With DFT-LDA, we obtain for SiO2 (Cmce) (+1.5% uniaxial strain along [010]) a calculated electronic band gap of 5.31 eV. In experiments on unstrained SiO2 (amorphous, fused silica), the band gap is 9.0 eV (298 K). Calculations on Ge2Al2Te5 (P-3m1) (on the lattice of Ge2Ga2Te5) with r²SCAN yield a calculated electronic band gap of 0.00 eV. Calculations on ordered Al$_{0.75}$Ga$_{0.25}$N (Pm-3m, #221) (under 9 GPa pressure) with GW (G₀W₀@PBE) yield a calculated electronic band gap of 3.67 eV. Measurements on Al0.75Ga0.25N (alloy, wurtzite, P63mc) find a band gap of 5.25 eV (film, 300 K, deep-UV photoluminescence). Calculations on Nb$_{2}$TaN$_{3}$ (Amm2, #38) (uniaxially strained by -2% along [100]) with GGA-PBE yield a calculated electronic band gap of 0.00 eV. Calculations on Mn2AuAl (Pmmm) (-1.5% biaxial strain in the (001) plane) with DFT-LDA yield a calculated electronic band gap of 0.00 eV. Calculations on NaI (Fm-3m) (+2.4% biaxial strain in the (110) plane) with DFT-LDA yield a calculated electronic band gap of 3.69 eV. In experiments on unstrained NaI (Fm-3m), the band gap is 5.9 eV (at an uncertain temperature). Calculations on AlCoNi (F-43m, #216) (-0.75% isotropic strain within the (001) plane) with GGA-PBEsol yield a calculated electronic band gap of 0.00 eV. With MS2, we obtain for RbF (Fm-3m, #225) (in the unit cell of KF) a calculated electronic band gap of 6.84 eV. Experiment gives unstrained RbF (NaCl structure, Fm-3m) a band gap of 10.3 eV. With HSE06@PBE, we obtain for ordered Ga$_{0.5}$Al$_{0.5}$Sb (R3m, #160) a calculated electronic band gap of 0.95 eV. With GGA-PBE, we obtain for LiPSe2 (Cc) (+1.6% biaxial strain in the (100) plane) a calculated electronic band gap of 1.01 eV. With r²SCAN, we obtain for CuGaAsBr (I212121) (on the lattice of CuGaAsCl) a calculated electronic band gap of 0.67 eV. Calculations on VWN$_{2}$ (P3m1, #156) (+3.6% shear deformation between [1-100] and [11-20]) with DFT-LDA yield a calculated electronic band gap of 0.00 eV. With r²SCAN, we obtain for AlGaZnSe$_{4}$ (I-4, #82) (under 1 GPa pressure) a calculated electronic band gap of 2.62 eV. With LDA (VWN), we obtain for NbLuO$_{4}$ (P-4m2, #115) a calculated electronic band gap of 1.39 eV. Calculations on CsSnI2Br (Imma) (C2/m order) with HSE06@PBE yield a calculated electronic band gap of 0.47 eV. Measurements on CsSnI2Br (phase not stated) find an optical gap of 1.37 eV (Tauc plot). Calculations on pyrochlore Zr$_{2}$Y$_{2}$O$_{7}$ (-0.8% isotropic strain within the (001) plane) with PBE0@PBE yield a calculated electronic band gap of 5.31 eV.